| crystal | symmetry | case | functional | remark | result | measured |
|---|---|---|---|---|---|---|
| monoclinic Cu₂PdO₄ | C2/m, monoclinic | - | r2SCAN | - | E_f -0.63 eV/atom | - |
| trigonal Ni₂Ga₂Ge (11-20) surface | P3m1, trigonal | - | r2SCAN | - | C adsorption energy (r2SCAN) 3.70 eV; r²SCAN adsorption energy of CH₃ 0.83 eV; E_ads(C) − E_ads(CH₃) (r²SCAN) 2.86 eV | - |
| Mn3V2O10 | C2/m | - | r2SCAN+rVV10 | - | max. atomic moment 3.15 μ_B; magnetisation μ0M 0.00 T; magnetic energy difference ΔE = E_other − EFM (lowest-energy other order) -6 meV per magnetic atom | - |
| monoclinic Rb₂Ge₂SiO₇ | Cc, monoclinic | - | r2SCAN+rVV10 | - | E_f -2.24 eV/atom | - |
| hexagonal KBaScMoO₆ | P6₃mc, hexagonal | - | TASK | - | computed Eg,dir^TASK − Eg,fund^TASK 0.00 eV | - |
| monoclinic HfAs₂O₇ | P2₁/c, monoclinic | - | an optimally tuned hybrid (PBE-based) | - | tuned fraction of short-range exact exchange 31.3 %; spread of the Wannier function used for tuning 0.98 Å² | - |
| rhombohedral ordered In₀.₅Al₁.₅O₃ | R3, rhombohedral | - | DD-RSH-CAM with spin-orbit coupling | - | computed band gap 7.17 eV | - |
| monoclinic PtSi₁₅O₃₂ | C2, monoclinic | - | r2SCAN0 | - | net magnetization 0.00 Bohr magnetons per atom | - |
| β-Hf₂O(PO₄)₂ | - | - | r2SCAN | - | G-modulus 71.9 GPa; tensile modulus 189 GPa | - |
| rhombohedral La₂Pd₆B | R-3m, rhombohedral | - | r2SCAN | - | E_f -0.76 eV/atom | - |
| monoclinic RhSi | P2₁/c, monoclinic | - | r2SCAN | - | volumetric mass density 7.96 g/cm^3; ΔE vs. competing phases 49 meV per atom; energy of cohesion 5.84 eV/atom; electronic density of states at the Fermi level N(EF) 0.10 per eV per atom | RhSi (cubic, P213): density 8.513 g/cm³ |
| monoclinic Na₂Sr₃(O₂)₄ | C2/c, monoclinic | - | HSE06 | - | computed minimum direct band gap 4.63 eV; computed band gap with SOC 4.63 eV; volumetric mass density 3.88 g/cm^3; ΔE vs. competing phases 13 meV per atom | - |
| BiTa8Nb7O40 | Cm | - | r2SCANh | - | net magnetization 0.00 Bohr magnetons per atom | - |
| Ni6PtSn | Fm-3m | interstitial H | r2SCAN | - | H-induced change in net cell magnetic moment (one atom added) -1.19 μ_B; loss of net moment upon insertion of a single hydrogen atom 1.19 μ_B | - |
| Ti2C | I41/amd | (001) surface | r2SCAN | - | surface energy per unit area 2.12 J m⁻² | - |
| orthorhombic Hf₆N₂Po | C222₁, orthorhombic | - | r2SCAN | with spin-orbit coupling | ΔE vs. competing phases 111 meV per atom | - |
| tetragonal LiCaCuSnS₄ | I-4, tetragonal | - | HSE06 | - | computed band gap 2.41 eV | - |
| tetragonal TaNi₂Ir (112) surface | I4/mmm, tetragonal | without spin polarization | r2SCAN | - | E_vac − EF 5.06 eV | - |
| monoclinic ordered MgHf₀.₅Ti₀.₅N₂ | C2, monoclinic | - | r2SCAN+rVV10 | - | G-modulus 151 GPa; tensile modulus 358 GPa | - |
| MgSO3 | R-3 | - | r2SCAN | - | net magnetization 0.00 Bohr magnetons per atom | - |
| tetragonal Ba₂LuZrHO₅ | I4mm, tetragonal | - | r2SCAN | - | computed band gap 3.95 eV | - |
| rhombohedral La₂(CN₂)₃ | R-3c, rhombohedral | - | a calculation of effective masses (r2SCAN on HSE06's structure, without spin-orbit coupling) | - | DOS effective mass of electrons mde 1.41 m0; density of states effective mass of holes mdh 13.86 m0; mean hole effective mass mh* 3.33 m0; minimum interband spacing to the next-higher band over near-edge electron states 0.05 eV; lightest principal electron mass 1.19 m0; electron effective mass in the heaviest direction 1.58 m0 | - |
| orthorhombic Ni₅Zn₄Ge₂ | Immm, orthorhombic | - | r2SCAN | - | E_f -0.22 eV/atom | - |
| tetragonal PdCu₃ | I4/mmm, tetragonal | - | r2SCAN | - | G-modulus 51 GPa; tensile modulus 139 GPa | - |
| MnP-type FeAs | Pnma | - | r2SCAN | - | average volume per atom 14.0 A^3/atom | volume 13.81 Å³/atom (diffraction) |
| trigonal Mg₁₅Te₄Se₁₁ | P3m1, trigonal | - | r2SCAN | - | bulk modulus 45 GPa | - |
| tetragonal LaPd₅Te₂ | I4/mmm, tetragonal | - | r2SCAN | - | volumetric mass density 9.02 g/cm^3; ΔE vs. competing phases 308 meV per atom; energy of cohesion 4.02 eV/atom; electronic density of states at the Fermi level N(EF) 0.68 per eV per atom | - |
| tetragonal BaMgPF | P4/nmm, tetragonal | - | HSE06 | - | computed minimum direct band gap 2.46 eV; volumetric mass density 3.96 g/cm^3 | - |
| tetragonal HfTaMoO₆ | P4₂nm, tetragonal | - | r2SCAN+U+rVV10 | - | computed band gap 2.63 eV | - |
| hexagonal TiTe | P-6m2, hexagonal | - | PBEsol | - | computed band gap 0.00 eV | - |
| trigonal BaPtTeO₆ | P312, trigonal | - | HSE06 | - | computed minimum direct band gap 4.04 eV; computed band gap with SOC 3.85 eV; volumetric mass density 6.68 g/cm^3; ΔE vs. competing phases -66 meV per atom | - |
| Y2Cu2O2(OH)SeS | R-3m | - | r2SCAN+D4 | - | bulk modulus 83 GPa | - |